Calculated properties

1. cassiterite (tin dioxide), [001]–[110] shear strain: +1.2%: r²SCAN theoretical bandgap 1.77 eV; vs measured: unstrained SnO2 (rutile, P42/mnm): band gap = 3.6 eV (direct, low temperature)
2. Mo<sub>3</sub>AlGa<sub>2</sub>Sb<sub>3</sub> (Fmm2), under biaxial strain of -2.4% in the (100) plane: HISS theoretical bandgap 0.00 eV
3. 3R-MoSSe, at p = 4 GPa: r²SCAN+rVV10 theoretical bandgap 0.68 eV; vs measured: MoSSe (P3m1): band gap = 1.96 eV (film, 1 layer, 13 K, scanning tunnelling spectroscopy)
4. As<sub>2</sub>OSe<sub>2</sub> (C2/m): HISS theoretical bandgap 1.57 eV
5. CsRb<sub>5</sub>Au<sub>2</sub>Br<sub>4</sub> (C2/m): optB88-vdW theoretical bandgap 3.28 eV
6. Y<sub>2</sub>PtCu (Amm2), in the unit cell of La<sub>2</sub>PtCu: HISS theoretical bandgap 0.00 eV
7. MoNi<sub>2</sub>Al (P4/mmm): HSE06 theoretical bandgap 0.00 eV
8. HfZr<sub>5</sub>N<sub>6</sub> (P4/mmm): HSE03+SOC theoretical bandgap 0.00 eV
9. BaCaIrAgN (Imma), +1% biaxial strain in the (001) plane: r²SCAN theoretical bandgap 0.00 eV
10. CdHg<sub>3</sub>Zn<sub>4</sub>S<sub>8</sub> (P3m1): HSE06 theoretical bandgap 1.27 eV
11. ScGaAl<sub>2</sub>N<sub>4</sub> (P2/m): HSE06 theoretical bandgap 2.89 eV
12. HfZr<sub>2</sub>TiO<sub>8</sub> (Pm), under biaxial strain of +3% in the (001) plane: DSH theoretical bandgap 7.02 eV
13. MgHg<sub>3</sub>SeTe<sub>3</sub> (R3m): HISS theoretical bandgap 0.50 eV
14. Sn<sub>7</sub>Ge<sub>9</sub> (P3m1): HSE06 theoretical bandgap 0.00 eV
15. magnesium selenate (I-4): HSEsol theoretical bandgap 6.34 eV
16. V<sub>2</sub>Ni (Fmmm), under biaxial strain of +1% in the (010) plane: HSE06 theoretical bandgap 0.00 eV
17. ZrS2 (R-3m), +1% biaxial strain in the (0001) plane: PBE0 theoretical bandgap 2.32 eV; vs measured: unstrained ZrS2 (P-3m1): band gap = 1.82 eV
18. aluminum (P-62m): r²SCAN theoretical bandgap 0.00 eV; vs measured: Al (Fm-3m): band gap = 0 eV (a metal, no gap)
19. AgNa<sub>2</sub>YCl<sub>6</sub> (R3): r²SCAN theoretical bandgap 4.22 eV
20. Si (Ia-3), +0.5% biaxial strain in the (111) plane: LDA theoretical bandgap 0.00 eV; vs measured: unstrained Si (BC8, Ia-3): band gap = 0.03 eV (direct)
21. LaZn<sub>3</sub>Al (I4mm): HSE06 theoretical bandgap 0.00 eV
22. MgHfN<sub>2</sub> (R-3m), at p = 5 GPa: SCAN0 theoretical bandgap 3.20 eV
23. ZnTe (F-43m), +3% shear strain between [001] and [110]: DD-RSH-CAM theoretical bandgap 2.30 eV; vs measured: unstrained ZnTe (F-43m): band gap = 2.26 eV (298 K)
24. LaNbO4 (I41/a): LDA theoretical bandgap 4.12 eV; vs measured: LaNbO4 (monoclinic fergusonite, C2/c): band gap = 4.35 eV (powder, UV-vis diffuse reflectance)